With GW (G0W0@r2SCAN), we obtain for an atomically thin sheet of α-ClNZr (2 layers) a computed smallest direct gap of 3.195 eV. Experiment gives bulk ClNZr (R-3m) a smallest direct gap of 3.4 eV (at an unstated temperature, by optical absorption).
Calculations on Sc4Sb3AsO12 in R3m with MACE-MPA-0+D3(BJ) (machine-learned potential) yield a Debye temperature ΘD from the average sound velocity of 384.7 K.
Calculations on V_B× (site 2 of 2) in B₄HgO₇ in Pmn2₁, orthorhombic (48-atom cell) with hybrid DFT (HSE06) (remark: doubtful) yield a computed largest gap near EF of 1.148 eV, a computed HOMO-LUMO energy gap ΔEHL of 1.148 eV, a total magnetization of the cell of 1.003 μB and a largest local spin magnetic moment μ_spin of 0.640 μB.
Calculations on Mg_Be in cesium beryllium copper sulfide CsBeCuS₂ in Cmme, orthorhombic (1 in 8) with DFT-PBEsol yield a substitutional energy of -0.59 eV.
With DFT-PBEsol, we obtain for V_Pd× in intermetallic ScPd in Pm3̄m, cubic (32-atom cell) a mean density of states in a window of roughly ±0.4 eV centred on EF of 0.751 states/eV per atom.
Calculations on Zr_Pd in B2 AlPd in Pm3̄m, cubic (1 in 16) with hybrid DFT (HSE06) (remark: doubtful) yield a substitutional energy of 2.46 eV.
With DFT (r2SCAN), we obtain for I_Cl in francium platinum chloride Fr₂PtCl₆ in Fm3̄m, cubic (1 in 24) a unit-cell edge length a of 10.55 Å, a d_avg (doped site to nearest atom) of 2.642 Å and a relative change in volume per atom of 1.833 %.
With DFT (LDA), we obtain for NbVO4 in Pmc21 (remark: doubtful: it includes the strain energy of another functional's geometry) a mixing enthalpy with respect to Pnma VO₂ and Pnma NbO₂ of -6.147 meV/atom.
With hybrid DFT (HSE06), we obtain for Bᵢ× in intermetallic MoRu₃Ni₄ in Cm, monoclinic (24-atom cell, from the pure elements) (remark: doubtful: it includes the strain energy of another functional's geometry) a formation energy of 0.22 eV.
Calculations on the vanadium tantalum niobium carbide V₃TaNb₂C₆ in P1̄, triclinic with r2SCAN+SOC yield a mean density of states in a window of roughly ±0.4 eV centred on EF of 0.430 states/eV per atom.
With DFT (r2SCAN), we obtain for As₂Be₂GePSbSi in P1, triclinic a mean atomic volume of 20.1 Å³ per atom.
Calculations on V_Mg× (site 3 of 5) in magnesium silicide Mg₁₅Si in P6̄m2, hexagonal (48-atom cell) with DFT (r2SCAN) yield an average outward displacement of the defect's nearest neighbors of -0.028 Å and a largest displacement of a host atom of 0.060 Å.
With DFT-PBEsol, we obtain for ClPd₆Se₇ in Pm, monoclinic (close pair) a mean density of states in a window of roughly ±0.4 eV centred on EF of 0.567 states/eV per atom and a pairwise interaction energy ΔE_int (positive = repulsive) of 0.041 eV.
With PET-OMat-S (machine-learned potential), we obtain for B₄Hf₃N₄Sn₅ in Cm, monoclinic (remark: doubtful: it relaxed to a cell whose proportions differ from the given one's by over 8%) a mean atomic volume of 17.3 Å³ per atom.
Calculations on an AlCuSeTe(010) slab in Cc, monoclinic (12.2 Å film) with hybrid DFT (HSE06) yield a γ_surf of 0.37 J m-2.
With MACE-MPA-0 (machine-learned potential), we obtain for an intermetallic Y₃Ag₈(100) slab in C2/m, monoclinic (9.1 Å film) a γ_surf of 0.93 J m-2.